First-principles data

Hg2 S1 Te1 in P3m1, #156 was studied in DFT (r2SCAN), where its volume equals 30.8 Å³ per atom.

Within DFT (r2SCAN), Bi1 Cu1 O2 in Immm, #71 (-0.75% biaxial strain parallel to (010)) is found to have a volume of 16.3 Å³ per atom.

Within Stillinger-Weber (force field), S6 Se1 Zn7 in Imm2, #44 (-1% biaxial strain parallel to (001)) is found to have a volume of 20.1 Å³ per atom.

Within DFT (PBEsol), As1 Nb2 P1 in Pc, #7 is found to have a volume of 16.3 Å³ per atom.

zinc indium selenide in C2, #5 was studied in DFT (PBEsol), where its volume equals 26.4 Å³ per atom. In the lab, ZnIn2Se4 (I-4) shows a volume of 26.60 Å³/atom (diffraction).

Within GFN1-xTB (tight binding), Mo2 S1 Se7 W2 in P3m1, #156 (-1.6% biaxial strain parallel to (0001)) is found to have a volume of 18.5 Å³ per atom.

demicheleite-(Br) (bismuth sulfobromide) (-3% biaxial strain parallel to (100)) was studied in PBE+D3(BJ), where its volume equals 25.9 Å³ per atom. When unstrained BiSBr (Pnma) is measured, the volume is 26.00 Å³/atom (diffraction).

Co1 Ni1 Si6 W1 in P3m1, #156 was studied in DFT (PBEsol), where its volume equals 13.7 Å³ per atom.

Within rVV10, Cu2Bi2SbNCl2 in R3m (at 1.5 GPa) is found to have a volume of 21.0 Å³ per atom.

Cl1 I2 La2 N1 in P-4m2, #115 was studied in SevenNet-l3i5 (machine-learned potential), where its volume equals 29.2 Å³ per atom.

Within DFT (PBEsol), Ge1 O4 Si1 in P6_3mc, #186 is found to have a volume of 19.3 Å³ per atom.

Within DFT (PBE), NbAlN2 in P-3m1 is found to have a volume of 9.8 Å³ per atom.